First-principles data

Formula  Space group  System  Method  Result  measured
rock-salt TaC  -  under 5 GPa pressure  PBE  volume 11 Å³ per atom  TaC (Fm-3m) at ambient pressure: volume = 11.04 Å³/atom (diffraction)
AlB2-type YB2  P6/mmm  -1.2% biaxial strain in the (0001) plane  PBEsol  lattice constant a 3.235 Å; lattice constant c 3.845 Å; density 5.268 g/cm³; mean distance to the nearest neighbour 2.138 Å; shortest distance from Y to its first shell of neighbours 2.680 Å; longest distance from Y to its first shell of neighbours 2.680 Å  unstrained YB2 (AlB2 type, P6/mmm): density = 5.07 g/cm³ (X-ray density); unstrained YB2 (P6/mmm): a = 3.29, c = 3.835 Å (diffraction)
AlN  -  -0.75% biaxial strain parallel to (0001)  PBEsol  hole mass (harmonic mean over directions) 0.666 m_e; energy relative to the unstrained cell 1.763 meV/atom; mean in-plane stress, positive in tension -3.513 GPa  -
CaO  -  uniaxial strain ε = +3% along [001]  HSE06@PBE  calculated smallest direct gap 5.994 eV  unstrained CaO (NaCl structure, Fm-3m): smallest direct gap = 6.88 eV (2 K, at X)
rock-salt TiC  -  -  AM05  volume 10 Å³ per atom  volume = 10.13 Å³/atom (diffraction)
rock-salt NbC  Fm-3m  -  PBEsol  volume 11 Å³ per atom  volume = 11.16 Å³/atom (diffraction)
tetragonal SrC2  -  -  r²SCAN  volume 19 Å³ per atom  volume = 19.09 Å³/atom (diffraction)
AlRh2Nb  P4/mmm  -  LDA  formation energy -0.8 eV per atom  -
B1 PbSe  -  +0.75% biaxial strain parallel to (001)  GW (G0W0 from PBE)  calculated band gap 0.6 eV  unstrained PbSe (NaCl type, Fm-3m): band gap = 0.26 eV (at L)
ZnTe  -  +0.8% biaxial strain parallel to (001)  r²SCAN  energy relative to the unstrained cell 0.788 meV/atom; mean in-plane stress, positive in tension 0.514 GPa  -
Cu2AgNi  I4/mmm  -  PET-OMat-S (machine-learned potential)  formation energy 0.1 eV per atom  -
Cd2STe  P-4m2  +0.75% biaxial strain in the (001) plane  PBE  volume 32 Å³ per atom  -
ZrO2  P4_2/nmc  uniaxial strain ε = +2% along [110]  PET-OMat-S (machine-learned potential)  energy relative to the unstrained cell 5.397 meV/atom; uniaxial stress, positive in tension 7.482 GPa  -
half-Heusler NiHfSi  -  -  PBE  calculated smallest direct gap 1.181 eV  -
NbAs  I4_1md  -  PET-OMAD-S (machine-learned potential)  volume 17 Å³ per atom  volume = 17.39 Å³/atom (diffraction)
Rb4I3Cl  Pm-3m  -  PET-OMAD-S (machine-learned potential)  energy of mixing from RbCl and RbI in the Fm-3m structure 28.82 meV/atom  -